Simulation summary

hexagonal SnC in P6_3mc | DFT (LDA) | V/N 15.4 Å3/atom
trigonal Au2In2Sb in P-3m1, uniaxial [11-20] strain of -4.5% | DFT-PBEsol | softest optical mode frequency at q = 0 (negative if unstable) 50.73 cm^-1
Cd3HgZn2Te6 in P3m1 | SCAN+rVV10 | ΔE_f -0.37 eV per atom
tetragonal NbVC in P4/nmm | DFT-r2SCAN | ab-plane electron-phonon resistivity at room temperature 12.63 μΩ-cm | electron-phonon coupling parameter 0.330 | electronic MFP λ_e (T = 300 K) 9.619 nm
MgO in P42/mnm | DFT-r2SCAN | softest optical mode frequency at q = 0 (negative if unstable) 108.9 cm^-1 | average high-frequency dielectric constant 2.760 | polarization-averaged long-wavelength refractive index 1.661 | birefringence (n_e − n_o) -0.014 [expt.: MgO (Fm-3m): refractive index = 1.74 (mean index); MgO (rocksalt, Fm-3m): electronic permittivity = 2.95 (single crystal, 295 K, infrared reflectance)]
tetragonal MgHg2ZnSe4 in P-42m | PET-OMat-S (machine-learned potential) | VRH shear modulus G 17.24 GPa | E_VRH 45.87 GPa | second-order elastic constant C11 59.59 GPa | second-order elastic constant C12 38.23 GPa | second-order elastic constant C13 38.35 GPa | second-order elastic constant C33 56.74 GPa
HfSnPt2Se8 in P2/m, -2.4% uniaxial strain along [100] | DFT (LDA) | V/N 21.9 Å3/atom
ZrNiP in P-6m2 | DFT-r2SCAN | crystal density 6.797 g/cm³ | mean distance to the closest neighbouring atom 2.381 Å | cell length a 3.739 Å | cell parameter along the c axis 3.649 Å | ⟨d⟩ from the Zr site to its 12 NNs 2.827 Å
hexagonal GdIr in P6_3/mmc | PET-OMat-S (machine-learned potential) | softest optical mode frequency at q = 0 (negative if unstable) 78.22 cm^-1
tetragonal TiCu4 in I4/m | DFT (LDA) | density of states within about 0.2 eV of the Fermi energy 0.522 states/eV per atom
Ba4Pt in P2/m | DFT-r2SCAN (remark: without LO-TO splitting) | highest optical phonon frequency at Γ 104 cm^-1
orthorhombic MnLi5 in Cmmm | HSEsol (remark: not the ground state; doubtful: it relaxed to a cell whose proportions differ from the given one's by over 8%) | density of states within about 0.2 eV of the Fermi energy 0.406 states/eV per atom | near-E_F spin polarization -13.62 % | largest single-site spin moment (m_max) 4.824 μB
VMn3In2C2 in P3m1 | DFT (LDA) | density of states within about 0.2 eV of the Fermi energy 0.794 states/eV per atom | near-E_F spin polarization -8.27 % | largest single-site spin moment (m_max) 2.199 μB
monoclinic HfZrNiS4 in Cm | N12 (remark: doubtful: the gap is so narrow that the bands may be crossed or inverted) | calculated VBM–CBM gap 0.07 eV
tetragonal B2NP in I-42d, under biaxial strain of -1.2% in the (001) plane | DFT-r2SCAN | cell length a 4.066 Å | cell parameter along the c axis 8.169 Å | crystal density 3.276 g/cm³ | mean distance to the closest neighbouring atom 1.704 Å | shortest N–neighbor distance in the first coordination shell 1.634 Å | maximum first-shell bond length around nitrogen 1.634 Å
orthorhombic W2SiGe in Pmmm, same cell size and shape as Ti2SiGe | DFT-r2SCAN (remark: without LO-TO splitting) | highest optical phonon frequency at Γ 290 cm^-1